formula & symmetry & case & theory & calculated band gap [eV] & measured \\
\hline
CdPbF6 & R-3 & on the lattice of MgPbF6 & DD-r²SCANH & 6.84 & - \\
Ni$_2$PtSc & P4/mmm, tetragonal & under 10 GPa pressure & HSE12 & 0.00 & - \\
CuRu$_4$MoNb$_2$ & P4/mmm, tetragonal & - & GGA-PBEsol & 0.00 & - \\
InGaAl2Sb4 & P-4m2 & - & TASK & 1.21 & - \\
antiperovskite SnSr$_3$O & Pm$\bar{3}$m, cubic & - & HSE & 0.18 & - \\
Sn$_2$Rh & I4/mcm, tetragonal & (110) biaxial strain, ε = +3% & MS-B86bl & 0.00 & unstrained Sn2Rh (C16, I4/mcm): band gap 0 eV (a metal, no gap) \\
Zn$_3$BeTe$_4$ & P$\bar{4}$m2, tetragonal & - & LDA (VWN) & 1.43 & - \\
Ga$_4$InAgTe$_4$Se$_4$ & P$\bar{4}$2m, tetragonal & - & optB88-vdW & 0.21 & - \\
BaLaPd2As2 & P-3m1 & - & mBEEF & 0.00 & - \\
wurtzite GaAs & - & (11$\bar{2}$0) biaxial strain, ε = +1.5% & HSE & 0.97 & unstrained GaAs (phase not stated): band gap 1.42 eV (298 K, direct, high purity) \\
YInO3 & Pnma & - & HISS+SOC & 5.34 & YInO3 (P63cm): band gap 3.8 eV (powder, diffuse reflectance edge) \\
Hg3SSe2 & P3m1 & at 8 GPa & HISS & 0.48 & - \\
Ti$_2$GeSi$_2$ & Immm, orthorhombic & in the Ti$_2$PtSi$_2$ lattice & HSEsol & 0.00 & - \\
Na3TeF & Pm-3m & -2.4% biaxial strain in the (001) plane & HSE & 3.22 & - \\
Sn$_3$NbSe$_8$ & P2/m, monoclinic & - & HSE06+D3(BJ) & 0.00 & - \\
K5CuO4 & C2/m & - & r²SCAN & 1.27 & - \\
YHBrI & P6$_3$mc, hexagonal & under 2 GPa pressure & DD-PBE0 & 4.32 & - \\
MgHg2Zn5Te8 & P3m1 & - & HSE & 1.16 & - \\
Nb$_2$Ta$_2$AsP$_3$ & Cm, monoclinic & - & r²SCAN+SOC & 0.00 & - \\
Ag$_2$Cu$_2$CaBa & P$\bar{3}$m1, trigonal & - & HSE & 0.00 & - \\
Ga$_2$Fr$_2$Sb$_2$O & C2/m, monoclinic & - & r²SCAN+D3(BJ) & 0.53 & - \\
ordered Hg$_{0.5}$Zn$_{0.5}$S & Cm, monoclinic & - & HSE & 1.53 & - \\
Sn$_3$BaO$_4$ & P$\bar{6}$2c, hexagonal & - & DD-r²SCANH+SOC & 3.16 & - \\
ordered K$_{0.5}$Li$_{0.5}$F & R$\bar{3}$m, rhombohedral & - & HSE & 7.24 & - \\